At the DFT (PBE) level, Li3AgCl3Br (I4mm) (uniaxially strained by +2% along [110]) shows an a-axis lattice constant of 5.233 Å, a unit-cell parameter c of 11.95 Å, a theoretical density of 3.197 g/cc, an average nearest-neighbor distance of 2.529 Å, a smallest first-neighbour distance of chlorine of 2.401 Å and an average transverse strain of -0.949 %.

At the PBE+D3(BJ) level, CdI2-type VTe2 shows an a-axis lattice constant of 3.575 Å, a unit-cell parameter c of 6.350 Å, a theoretical density of 7.233 g/cc and an average nearest-neighbor distance of 2.676 Å. In the lab, it shows a = 3.689, c = 6.405 Å (CdI2 type).

At the PBE+D3(BJ) level, In2Ga2S3Se (P3m1) ((0001)-plane biaxial strain: +1.5%) shows an a-axis lattice constant of 3.821 Å, a unit-cell parameter c of 15.85 Å, a theoretical density of 4.507 g/cc, an average nearest-neighbor distance of 2.490 Å, a smallest first-neighbour distance of gallium of 2.411 Å and a longest Ga bond length in the first coordination shell of 2.457 Å.

At the PBE+U level, Ag2Fe2B2O7 (Cc) shows an a-axis lattice constant of 5.102 Å, a b lattice parameter of 8.966 Å, a unit-cell parameter c of 16.82 Å and a lattice parameter β (conventional cell) of 97.40 deg.

According to PBE+U, NiI3O9 (P3) has an a-axis lattice constant of 9.228 Å and a unit-cell parameter c of 5.320 Å.

According to DFT (PBEsol), Cs2S3 (Cmc21) ((010)-plane biaxial strain: +1%) has an a-axis lattice constant of 7.639 Å, a b lattice parameter of 10.86 Å, a unit-cell parameter c of 8.014 Å, a theoretical density of 3.616 g/cc, an average nearest-neighbor distance of 2.607 Å and a smallest first-neighbour distance of sulfur of 2.090 Å. Experiment gives Cs2S3 (Cmc21) a = 7.712, b = 10.939, c = 8.111 Å (diffraction, on the paper's own axes). Experiment gives unstrained Cs2S3 (Cmc21) a density of 3.47 g/cm³.

At the DFT (r2SCAN) level, HfSi2GeO8 (P-1) (at p = 12 GPa) shows an a-axis lattice constant of 4.350 Å, a b lattice parameter of 5.128 Å, a unit-cell parameter c of 5.131 Å, a theoretical density of 6.796 g/cc, an average nearest-neighbor distance of 1.787 Å and a mean distance d_avg of the 6 nearest atoms from the Hf site of 2.019 Å.

At the DFT (PBE) level, a two-dimensional (2D) nanosheet of V2O5 (uniaxially strained by +1.5% along a shortest lattice vector) shows an a-axis lattice constant of 3.638 Å, a b lattice parameter of 11.16 Å, an average nearest-neighbor distance of 1.701 Å, a height difference Δz between the highest and lowest atoms of 4.490 Å, a smallest first-neighbour distance of vanadium of 1.574 Å and a longest V bond length in the first coordination shell of 1.574 Å.